Compound	Symmetry	experiment	Theory	Result
MnSn2	I4/mcm	formation enthalpy = -0.0947 eV/atom (tetragonal, 298 K)	PET-OMat (a learned potential that was trained on PBE), at its own relaxed structure and not DFT's	ΔEf -0.01 eV per atom
fluorite ThO2	-	C44 = 79.7 GPa (fluorite, single crystal, 300 K, ultrasonic pulse-echo)	AM05	elastic constant C33 367 GPa; elastic constant C44 77.3 GPa; elastic constant C66 77.3 GPa
CsCl-type ZrIr	-	-	DFT-HSE06	magnetic moment 0.21 μ_B/atom
rhombohedral Bi2MnTe4	R-3m	a = 4.314, c = 40.741 Å	r²SCANh	lattice parameter a 4.336 Å; c 42.679 Å